Calculated properties

Calculations on a (0 0 1)-oriented surface of zirconium aluminum carbide Zr4AlC2 [Cmcm] with r2SCAN yield a r²SCAN ΔE_ads(H) of -1.43 eV.
Calculations on defect chalcopyrite cadmium selenogallate with r2SCAN+rVV10 yield a calculated bandgap of 1.9 eV. As measured, it has a band gap of 2.43 eV (single crystal, photoelectric measurements).
With r2SCAN, we obtain for a (1 1 0)-oriented surface of Ni-Cu-In compound Ni2CuIn [Fm-3m] (spin-paired calculation) an electron work function of 4.6 eV.
Calculations on the potassium lanthanum oxide KLaO2 [R-3m] with r2SCAN yield a G of 39 GPa and a modulus of elasticity of 98 GPa.
With r2SCAN, we obtain for CuNbN2 [R-3m] a G of 62 GPa and a modulus of elasticity of 171 GPa.
Calculations on Sc5N4 [R-3m] with r2SCAN yield a G of 89 GPa and a modulus of elasticity of 223 GPa.
With r2SCAN, we obtain for a (3 1 1)-oriented surface of Sc-Pd-In compound Sc2PdIn [Fm-3m] an electron work function of 3.6 eV.
With a learned potential (on structures that it relaxed and DFT didn't), we obtain for manganese(II) niobate [Pbcn] (ion: O, by: vacancy, directions: 3) an O vacancy migration barrier for 3D diffusion (machine-learning potential) of 2.08 eV.
With RPBE, we obtain for a (0 1 0)-oriented surface of palladium boride Pd5B [P2_1/c] an electron work function of 4.8 eV.
Calculations on a (1 0 1)-oriented surface of palladium gallium arsenide Pd5GaAs [P4/mmm] with r2SCAN yield a γ_surf of 1.3 J m⁻².
With PBEsol, we obtain for the (10-11) surface of AlB2-type TiB2 [P6/mmm] an electron work function of 4.6 eV. Experimentally, TiB2 (P6/mmm) has a work function of 4.08 eV (extrapolated to 0 K from linear high-temperature dependence).
With r2SCAN, we obtain for Ba8Sr8Ca8Mo8O47S [Imm2] a volume per atom of 15 Å³ per atom.
With r2SCAN, we obtain for ordered Mg0.75Zn0.25O [Pm-3m] a density of 4.48 g/cm^3, an energy relative to the most stable decomposition products of 23 meV/atom and a cohesive energy (E_coh) of 4.86 eV atom⁻¹.
Calculations on a (1 1 0)-oriented surface of beryllium aluminum boride BeAlB [F-43m] with RPBE yield an adsorption energy of CO calculated with the RPBE functional of -1.34 eV.
Calculations on tetradymite-type Sb2Te2Se (start: r²SCAN) with GW (G0W0@r2SCAN) yield a calculated bandgap of 0.4 eV. Measurements on it find a band gap of 0.34 eV (296 K, optical transmission).
With r2SCAN, we obtain for the (31-1) surface of Sc2V3O8 [C2/m] an ionisation energy of 4.4 eV.
With r2SCAN, we obtain for the Sr-Pd-Cd compound SrPdCd4 [Pmma] a density of 7.51 g/cm^3, an energy relative to the most stable decomposition products of 19 meV/atom, a cohesive energy (E_coh) of 2.07 eV atom⁻¹ and a Fermi-level density of states of 0.42 per eV per atom.
Calculations on the iridium germanide IrGe [Pnma] with r2SCAN yield a density of 14.07 g/cm^3, an energy relative to the most stable decomposition products of -15 meV/atom, a cohesive energy (E_coh) of 5.84 eV atom⁻¹ and a Fermi-level density of states of 0.52 per eV per atom.
Calculations on Cu3TaTe2S2 [Cmm2] with r2SCAN yield a calculated bandgap of 1.4 eV.
Calculations on ordered ZnTe0.8Se0.2 [I-4] with r2SCAN+rVV10 yield a density of 5.65 g/cm^3, an energy relative to the most stable decomposition products of 8 meV/atom and a cohesive energy (E_coh) of 2.68 eV atom⁻¹.
Calculations on the Dy-Hf-Ru compound DyHf4Ru5 [R-3m] with r2SCAN yield a density of 13.26 g/cm^3, an energy relative to the most stable decomposition products of 15 meV/atom and a Fermi-level density of states of 0.22 per eV per atom.
With r2SCAN, we obtain for Bi2(SeO3)2(SeO4) [C2/c] a density of 6.00 g/cm^3, an energy relative to the most stable decomposition products of -21 meV/atom and a cohesive energy (E_coh) of 3.69 eV atom⁻¹.
Calculations on MgZr(BO3)2 [R-3] with r2SCAN yield a volume per atom of 10 Å³ per atom.
Calculations on TiGe4O10 [P-1] (put: acceptor, on: cation, density: 16, kelvin: 300, level: hse06-edges) with py-sc-fermi, on r2SCAN's energies with HSE06's band edges yield a log₁₀(p/cm⁻³) at 300 K of 9.6 and an E_F − E_V at 300 K of 0.60 eV.
Calculations on TlNb12Te16 [P-3] with r2SCAN+rVV10 yield a G of 44 GPa and a modulus of elasticity of 109 GPa.
With the study of adsorption in HSE06 (starting from r2SCAN's structures), we obtain for the (201) surface of Cr3B2 [P4/mbm] an E_ads(O) from HSE06 of -1.68 eV, an E_ads(N) from HSE06 of -1.43 eV and a HSE06 adsorption energy of N relative to that of O of 0.245 eV.
With HSE06, we obtain for the yttrium zirconium nitride YZr4N6 [Cmcm] a calculated bandgap of 0.0 eV.
Calculations on a (1 1 1)-oriented surface of copper germanide Cu7Ge [Fm-3m] with r2SCAN (remark: on the Cu side of (111), next to Cu) yield an E_a(H2(g) dissociative adsorption, r2SCAN) of 0.22 eV, a r2SCAN final-state (FS) energy of H2 split into neighbouring adsorbates of -0.60 eV and an E_TS(H2 dissociation, r²SCAN) of 0.22 eV.
Calculations on the Sr-Pd-Pt compound SrPd2Pt3 [P6/mmm] (compare: mixture) with BEEF-vdW yield an energy of formation ΔE_f at the BEEF-vdW level of -0.530 eV atom⁻¹, a σ(ΔE_f) over the BEEF-vdW ensemble of 0.108 eV atom⁻¹, an ensemble spread of the energy of decomposition into competing phases of 1 meV/atom and a share of ensemble functionals that energetically favor it over the mixture of competing phases of 100 %.
Calculations on half-Heusler ThRhSb with r2SCAN yield a net magnetization of 0.0 μ_B/atom.
Calculations on Nb3Te [P4/nmm] with rev-vdW-DF2 yield a density of 8.20 g/cm^3, an energy relative to the most stable decomposition products of 15 meV/atom and a Fermi-level density of states of 0.79 per eV per atom.
Calculations on the neodymium boride NdB [R-3m] with r2SCAN+D4 yield a density of 6.78 g/cm^3, an energy relative to the most stable decomposition products of 110 meV/atom and a Fermi-level density of states of 0.53 per eV per atom.